Calculated properties

When RbMnP (space group P4/nmm) is calculated with HSEsol (remark: doubtful: the result may owe much to the strain of another method's geometry), the max. atomic spin moment m_s is 3.358 μB. Experiment gives it an ordered moment of 3.87 μB (powder, for Mn, 12.5 K, neutron diffraction). We ran MS-PBEl on Bi12S23I (space group Cm) and found that its max. atomic spin moment m_s is 0.363 μB. When Sr2CuSi2O7 (space group P-421m) is calculated with DFT (PBEsol), the max. atomic spin moment m_s is 0.622 μB. When Ag substituting for Ti (AgTi) in Ruddlesden–Popper Sr3Ti2O7 (space group I4/mmm) (10% Ag) is calculated with DFT (PBEsol), the max. atomic spin moment m_s is 0.353 μB. We ran r2SCAN meta-GGA on CeGaO3 (space group R-3c) and found that its max. atomic spin moment m_s is 0.972 μB and its median optical transition energy is 8.815 eV. We ran EV93 on α-Cu3V2O8 (space group P-1) and found that its max. atomic spin moment m_s is 0.622 μB. When MnC6N6H8O2 (space group C2/m) is calculated with r2SCAN+rVV10, the max. atomic spin moment m_s is 4.378 μB. We ran DFT-LDA on Cu10In5B5AsS19 (space group P1) (remark: doubtful: the moment doesn't fit the electron count, so bands are partly filled on this k-mesh) and found that its max. atomic spin moment m_s is 0.142 μB. We ran r2SCAN meta-GGA on P substituting for Te in Sr2OTe (space group P4/nmm) (1 in 8) (remark: doubtful: differences from other cells or methods may come from unequal k-meshes, smearings or other settings) and found that its max. atomic spin moment m_s is 0.672 μB. When Te substituting for Sb (TeSb) in KBaSb (space group F-43m) (1 in 8) is calculated with r2SCAN meta-GGA (remark: doubtful), the max. atomic spin moment m_s is 0.000 μB. We ran rVV10 on an atomically thin sheet of UNI (space group P4/nmm) (2 layers) and found that its max. atomic spin moment m_s is 1.594 μB. We ran HISS on a (010)-oriented surface of BaVSn2F8 (space group P-1) (5.5 Å film) and found that its max. atomic spin moment m_s is 2.316 μB.